DFT-r2SCAN predicts that Ti2Mg3O7 [Cmc21, no. 36] has a computed energy band gap of 3.4 eV.
r2SCAN+rVV10 predicts that Al2Ti2C [P-3m1, no. 164] has a net magnetic moment μ of 0.0 μB per atom.
DFT-HSE06 predicts that AuHgLaCaO4 [P2/m, no. 10] has a computed energy band gap of 3.6 eV.
DFT-r2SCAN predicts that the AlY2Si2 (121) surface [Immm, no. 71] has an electron work function of 3.4 eV.
DFT-r2SCAN gives Sr8Ca8Y7Ru8O45(BO3) [P1] a maximum atomic magnetic moment μ_max of 1.60 μ_B, a magnetisation μ0M of 0.00 T and an energy gain of the FM state over the most stable alternative spin configuration of -27 meV per magnetic atom.
DFT-HSE06 gives SnMgO3 [Ibca, no. 73] a computed smallest valence-to-conduction band separation at the same k-point of 4.01 eV, a computed electronic band gap Eg with SOC included of 3.96 eV, a D_calc of 5.54 g cm⁻³ and an energy relative to the most stable decomposition products of 12 meV per atom. Experimentally, SnMgO3 (phase not stated) has an optical gap of 3.38 eV (film, direct allowed, spray-deposited from 1:1 Mg:Sn solution, annealed at 500 C, Tauc plot).
r2SCAN+rVV10 predicts that Tl3AsS3 [R3m, no. 160] has a cell volume per atom of 26 Å3/atom. In experiments on it, the volume is 26.41 Å³/atom (diffraction).
DFT-r2SCAN predicts that Zr6Sc3C8 [P3m1, no. 156] (remark: the magnetic order is undecided) has a net magnetic moment μ of 0.0 μB per atom.
r2SCAN+rVV10 gives In4Mg3Se9 [C2, no. 5] a net magnetic moment μ of 0.0 μB per atom.
DFT-r2SCAN gives Re7CN2 [P63/mmc, no. 194] (rich: N) a surface energy γ of the lowest-energy face in its most stable termination at the nitrogen-rich limit of 1.42 J/m2 and an electron work function for the energetically most favorable surface orientation and termination in the nitrogen-rich limit of 5.78 eV.
DFT-r2SCAN predicts that MgSiN2 [R-3m] has an enthalpy of formation of -1.1 eV/atom.
RPA, on RPBE's structures predicts that the (100) surface of Pd2PtAl6 [P1] has a RPA adsorption energy of CO of -0.56 eV.
DFT-HSE06 gives CuV2O6 [I-42d] an enthalpy of formation of -2.0 eV/atom.
DFT-r2SCAN gives Pt3Ni2V4 [Immm, no. 71] a D_calc of 12.56 g cm⁻³, an energy relative to the most stable decomposition products of 64 meV per atom, an E_coh per atom of 5.47 eV/atom and an electronic DOS g(EF) of 0.72 per eV per atom.
r2SCAN+rVV10 gives GaPb5Cs6Br18 [P-1, no. 2] a cell volume per atom of 38 Å3/atom.
r2SCAN+U predicts that Ba3CdFe4S8O32 [P1, no. 1] has a computed energy band gap of 2.5 eV.
DFT-r2SCAN gives AuWTa2 [P42/mmc, no. 131] a D_calc of 18.06 g cm⁻³, an energy relative to the most stable decomposition products of 240 meV per atom, an E_coh per atom of 6.74 eV/atom and an electronic DOS g(EF) of 0.96 per eV per atom.
DFT-HSE06 gives Be6BCl3F12 [R-3m, no. 166] a computed smallest valence-to-conduction band separation at the same k-point of 6.22 eV.
r2SCAN, with faces that a learned potential relaxed and DFT didn't predicts that GaFe4Te [P-62m, no. 189] has a formation energy of a 5 nm nanoparticle from MLIP-relaxed slabs (no DFT relaxation) of 0.207 eV/atom.
DFT-r2SCAN predicts that AlZr2Sc [P4/mmm, no. 123] has a D_calc of 5.03 g cm⁻³, an energy relative to the most stable decomposition products of 32 meV per atom, an E_coh per atom of 5.02 eV/atom and an electronic DOS g(EF) of 1.01 per eV per atom.
r2SCAN+rVV10 gives Al2Cu2Te3Se [Pmn21, no. 31] a rigidity modulus of 27 GPa and an elastic modulus of 71 GPa.
r2SCANh predicts that GaMg15Si15BAs32 [P1, no. 1] has an enthalpy of formation of -0.4 eV/atom.
DFT-r2SCAN gives a neutral V_In center in Nb3HfIn3Ba5O18 [C2/m, no. 12] (In-rich) an E_form of 0.4 eV.
r2SCANh predicts that La2TeO6 [P321, no. 150] has an enthalpy of formation of -2.7 eV/atom.
DFT-r2SCAN predicts that Ba2In2Si3O10S [Pca21] has a cell volume per atom of 15 Å3/atom.
r2SCAN+rVV10 predicts that K3SbO [Cm, no. 8] has an incompressibility of 18 GPa.
DFT-PBEsol predicts that the SnAlTaTi5O (101) surface [Pmn21, no. 31] has a specific surface energy of 1.9 J/m2.
DFT-r2SCAN predicts that Pd3Te4 [C2/m, no. 12] has a net magnetic moment μ of 0.0 μB per atom.
DFT-HSE06 gives PtNiCs4As4 [Amm2, no. 38] a computed energy band gap of 1.5 eV.
DFT-r2SCAN predicts that SrBaH4 [P4/mmm, no. 123] has a D_calc of 3.35 g cm⁻³, an energy relative to the most stable decomposition products of 47 meV per atom and an E_coh per atom of 2.80 eV/atom.
DFT-r2SCAN predicts that Ba31O30(OH)Br [I4mm] has a net magnetic moment μ of 0.0 μB per atom.
DFT-r2SCAN gives the SnCo2Sb (11-22) surface [P-6m2, no. 187] (remark: on (11−22), nearest to Co) a r2SCAN E_act for surface dissociation of H2 (gas-phase initial state) of 0.08 eV.